Simulation summary

PET-MAD-S 1.6 (machine-learned potential) predicts that Sr3AsBr3 (space group Pm-3m) (constrained to the Sr3SbBr3 lattice) has a lowest q = 0 optical phonon frequency ν_opt (minus sign if imaginary) of 43.24 cm-1.
PET-MAD-S 1.6 (machine-learned potential) predicts that ZnAs (space group Pbca) has a mean atomic volume of 19.4 Å³ per atom. In experiments on it, the volume is 19.49 Å³/atom (300 K, diffraction).
HSE12 predicts that AgRu7 (space group P4/mmm) (constrained to the AgCu7 lattice) has a calculated band gap E_g of 0.00 eV.
DD-PBE0 gives Ag2MgI4 (space group P-42m) a calculated band gap E_g of 4.07 eV.